{"compound": "CoAlWO6", "space_group": "P312", "method": "HSE", "calculated band gap [eV]": 2.69}
{"compound": "Cu2HfSi2", "space_group": "I4/mmm, No. 139", "method": "r²SCAN", "atomic volume [Å3/atom]": 14.0}
{"compound": "FeTi4SiSb2", "space_group": "I4/mcm, No. 140", "method": "GGA-PBE", "ΔH_f [eV atom⁻¹]": -0.55}
{"compound": "2H-lanthanum dibromide", "method": "r2SCAN+rVV10", "magnetic moment per atom [Bohr magnetons per atom]": 0.00}
{"compound": "Cd3SbI3", "space_group": "Amm2, No. 38", "method": "r2SCAN+rVV10", "density [g/cm³]": 4.96, "energy above the convex hull of competing phases [meV per atom]": 40, "atomisation energy per atom [eV atom⁻¹]": 2.04}
{"compound": "Ru3ScB", "space_group": "Pm-3m, No. 221", "method": "GGA-PBE", "ΔH_f [eV atom⁻¹]": -0.30}
{"compound": "AlCuSi2As4", "space_group": "I-4, No. 82", "method": "HSEsol", "calculated smallest direct gap [eV]": 1.34, "density [g/cm³]": 4.48, "energy above the convex hull of competing phases [meV per atom]": -12}
{"compound": "PtCs3I", "space_group": "R-3, No. 148", "method": "GGA-PBE", "density [g/cm³]": 3.96, "energy above the convex hull of competing phases [meV per atom]": 27, "atomisation energy per atom [eV atom⁻¹]": 2.43}
{"compound": "TaLiO2F2", "space_group": "P4/nmm, No. 129", "method": "HSE", "calculated smallest direct gap [eV]": 4.59}
{"compound": "Y3GaO6", "space_group": "Cmc21", "measured": "band gap 5.49 eV (powder, UV-visible absorption)", "method": "r²SCAN", "calculated smallest direct gap [eV]": 4.55}
{"compound": "PdK3P2I", "space_group": "Cmcm, No. 63", "method": "r2SCAN+rVV10", "magnetic moment per atom [Bohr magnetons per atom]": 0.00}
{"compound": "NiC2N2", "space_group": "Cmcm, No. 63", "measured": "NiC2N2 (tetragonal): density 2.393 g/cm³", "method": "r2SCAN+rVV10", "density [g/cm³]": 2.56, "energy above the convex hull of competing phases [meV per atom]": 320, "atomisation energy per atom [eV atom⁻¹]": 5.68}
{"compound": "Y3C6S2", "space_group": "P-3m1, No. 164", "method": "r²SCAN", "atomic volume [Å3/atom]": 14.5}
{"compound": "thallium(I) fluoride-I", "space_group": "P4/nmm, No. 129", "measured": "volume 21.91 Å³/atom (diffraction)", "method": "r2SCAN+rVV10", "atomic volume [Å3/atom]": 21.4}
{"compound": "RuFeCl6", "space_group": "P312, No. 149", "method": "r2SCAN+U", "maximum local magnetic moment [μ_B]": 4.01, "magnetisation μ_0M [T]": 0.00, "energetic preference for ferromagnetism over the lowest-lying alternative ordering [meV per magnetic atom]": -12}
{"compound": "VNiP", "space_group": "P4/nmm", "system": "(001) surface", "method": "RPBE", "RPBE ΔE_ads(*H) [eV]": -0.22}
{"compound": "BeNi2Si2", "space_group": "P-3m1, No. 164", "method": "GGA-PBEsol", "density [g/cm³]": 5.43, "electronic density of states at the Fermi level N(E_F) [per eV per atom]": 0.22}
{"compound": "K3Mg2PCl4", "space_group": "R-3m", "method": "the Wannier-Mott model (on r2SCAN's masses and permittivity)", "calculated exciton binding energy E_b accounted for in the optical band gap [eV]": 0.27}
{"compound": "TiMoTe4", "space_group": "Pmma", "method": "r2SCAN+rVV10", "ΔH_f [eV atom⁻¹]": -0.46}
{"compound": "SbSe", "space_group": "P-3m1, No. 164", "method": "r2SCAN+rVV10", "atomic volume [Å3/atom]": 28.1}
{"compound": "LaRa2SbO6", "space_group": "Fm-3m, No. 225", "method": "r²SCAN", "density [g/cm³]": 8.05, "energy above the convex hull of competing phases [meV per atom]": -99, "atomisation energy per atom [eV atom⁻¹]": 5.46}
{"compound": "MnCaNaF6", "space_group": "P21, No. 4", "method": "r2SCAN+U+rVV10", "ΔH_f [eV atom⁻¹]": -3.31}
{"compound": "Zn2PN3", "space_group": "Cmc21, No. 36", "method": "r²SCAN", "magnetic moment per atom [Bohr magnetons per atom]": 0.00}
{"compound": "Cd2NdLi", "space_group": "Fm-3m, No. 225", "method": "r²SCAN", "remark": "4f moments left out", "magnetic moment per atom [Bohr magnetons per atom]": 0.00}
{"compound": "Ni2TiIrO6", "space_group": "R3", "method": "r²SCAN", "density [g/cm³]": 7.50, "atomisation energy per atom [eV atom⁻¹]": 5.49, "electronic density of states at the Fermi level N(E_F) [per eV per atom]": 0.346}
{"compound": "CaSiF6 (calcium fluorosilicate)", "space_group": "R-3, No. 148", "method": "HSE", "calculated band gap [eV]": 10.15}
{"compound": "TlSe-type indium monotelluride", "measured": "density 6.29 g/cm³ (tetragonal)", "method": "r²SCAN", "density [g/cm³]": 6.04, "energy above the convex hull of competing phases [meV per atom]": 93, "atomisation energy per atom [eV atom⁻¹]": 2.72}
{"compound": "InFeCuO4", "space_group": "Cm, No. 8", "method": "r2SCAN+U", "atomic volume [Å3/atom]": 11.7}
{"compound": "double perovskite TiZnGd2O6", "method": "r²SCAN", "modulus of rigidity (G) [GPa]": 77, "E [GPa]": 202}
{"compound": "CsCoCl3 (cesium cobalt trichloride)", "space_group": "P63/mmc, No. 194", "method": "r2SCAN+U", "maximum altermagnetic spin splitting [eV]": 0.05, "E(lowest non-altermagnetic order) − E(lowest altermagnetic order) [meV per magnetic atom]": -0.2}
{"compound": "KNaNb2O6", "space_group": "Pm", "method": "HSE", "calculated smallest direct gap [eV]": 3.75}
{"compound": "Ti2O3F", "space_group": "Imm2, No. 44", "method": "r²SCAN", "calculated band gap [eV]": 0.00}